First-principles data

AsBa$_4$Bi (space group Cmcm, No. 63) by MACE-MPA-0 (machine-learned potential) => V/N 42.2 Å³/atom
Ga$_2$IrLi (space group Fm$\bar{3}$m, No. 225) by PET-OMAD-S (machine-learned potential) => V/N 13.6 Å³/atom; vs measured: volume = 13.53 Å³/atom (diffraction)
HfTiO$_4$ (hafnium titanate) (space group Pc, No. 7) by MACE-MPA-0+D3(BJ) (machine-learned potential) => V/N 10.9 Å³/atom
AsNiO$_3$ (space group R3m, No. 160) by DFT (LDA) => V/N 10.7 Å³/atom
CoLa$_2$MnSn$_2$ (space group P$\bar{4}$m2, No. 115) by MACE-MPA-0 (machine-learned potential) => V/N 25.4 Å³/atom
rock-salt AlAs (space group Fm-3m) by DFT-PBEsol => V/N 18.1 Å³/atom; vs measured: AlAs (F-43m): volume = 22.67 Å³/atom (diffraction)
GeNi$_2$Si (space group P2$_1$/m, No. 11) by DFT-PBEsol => V/N 12.5 Å³/atom
O$_{12}$Pb$_4$SnTiZr$_2$ (space group I4mm, No. 107) by MACE-MPA-0+D3(BJ) (machine-learned potential) => V/N 14.1 Å³/atom